V2MoTe6 (C2/m), +0.75% uniaxial strain along [100] by HSE06+D3(BJ) -> electronic DOS in a window of about ±0.2 eV centered on the Fermi energy 0.231 states/eV per atom
triclinic SiO2 (P1), uniaxial strain ∥ [100]: -1% by r2SCAN meta-GGA -> conduction-band effective mass 0.58 m₀; vs measured: SiO2 (amorphous): electron mass 0.5 m_e (film, tunnelling effective mass, thermally grown thin oxide, Fowler-Nordheim tunnelling)
pyrochlore-type La2Zr2O7, ε_biax = +1% in the (001) plane by HSE06 hybrid DFT -> theoretical E_gap 5.59 eV
Mn3Co5Ni2 (P3m1), on the lattice of Mn3Co5Pd2 by DFT (PBEsol) -> mean nearest-neighbor separation 2.472 angstrom, avg. NN distance at the Ni site (12 neighbors) 2.528 angstrom
rhombohedral Mg2CdZn4O7 (R3m), uniaxial [0001] strain of -4.5%, laterally clamped by MACE-MPA-0 (machine-learned potential) -> strain energy 18.15 meV per atom, applied uniaxial stress (σ > 0 for tension) -9.936 GPa
hexagonal CaInSn (P6_3/mmc), at p = 0.5 GPa by r²SCAN-L -> theoretical E_gap 0.00 eV
CrOCl, two-dimensional crystal, uniaxial strain ε_yy = +1%, y in-plane and ⊥ shortest lattice vector by DFT (PBEsol) -> net magnetization 1.00 μB/atom
cubic ScCo2 (Fd-3m), cell parameters taken from UCo2 by DFT (PBEsol) -> min. optical phonon freq. at Γ (imag. as negative) 155.3 cm⁻¹
Cr2GaN (P63/mmc) by r2SCAN meta-GGA -> mean atomic volume 11.7 A^3/atom
trigonal Cd2SnS3 (P-3m1) by r2SCAN meta-GGA (remark: doubtful: the gap is so narrow that the bands may be inverted) -> directionally averaged hole effective mass (harmonic mean) 0.509 m₀
orthorhombic HfPtO4 (Cmmm) by MS-B86bl -> enthalpy of formation -1.84 eV per atom
tetragonal CuSnSb2 (I-42d), at p = 1.5 GPa by WC -> electronic DOS in a window of about ±0.2 eV centered on the Fermi energy 0.509 states/eV per atom
orthorhombic ordered Cs0.5Rb0.5NaSe0.5S0.5 (Amm2) by SCAN+rVV10 (remark: doubtful: it includes the strain energy of another functional's geometry) -> enthalpy of formation -1.31 eV per atom
cubic ErZrCo2 (Fm-3m) by PBEsol+DMFT -> largest paramagnetic-state d-shell local moment at long times 0.394 μ_B, highest instantaneous on-site magnetic moment of the d electrons 1.470 μ_B, quasiparticle mass enhancement 1.654
monoclinic Al2Ti2O7 (C2/c) by r2SCAN meta-GGA -> conduction-band effective mass 2.63 m₀
rhombohedral Mn3WO6 (R-3), uniaxial strain ∥ [11-20]: -1% by DFT (PBEsol) (remark: not the ground state; doubtful: the gap is so narrow that the bands may be inverted) -> directionally averaged hole effective mass (harmonic mean) 1.860 m₀
tetragonal V2Ta5 (I4/mmm), cell parameters taken from Zr2Ta5 by DFT (PBEsol) -> electronic DOS in a window of about ±0.2 eV centered on the Fermi energy 1.681 states/eV per atom
monoclinic MoPt2Se5Te (Cm) by HSE06 hybrid DFT -> theoretical E_gap 0.49 eV
tetragonal InSb (P4_2/mnm) by DFT-LDA -> mean atomic volume 36.0 A^3/atom; vs measured: InSb (F-43m): volume 34.12 Å³/atom (diffraction)
trigonal ordered VSnS1.5Se2.5 (P3m1), ferromagnetic (10-10) sheets with alternating magnetization by rev-vdW-DF2 -> mean atomic volume 21.9 A^3/atom
tetragonal HfZrCN (P4mm) by HSE12s -> theoretical E_gap 0.00 eV
orthorhombic LaHfNO2 (Pmma) by HSE06 hybrid DFT -> theoretical E_gap 2.21 eV; vs measured: LaHfNO2 (Pnma): band gap 3.35 eV
hexagonal Zr3RhFe2Al3 (P-62m) by r2SCAN meta-GGA -> enthalpy of formation -0.46 eV per atom
Ga3Al2N4P (R3m), +2.4% uniaxial strain along [0001], other dimensions held by MS-B86bl -> theoretical E_gap 0.00 eV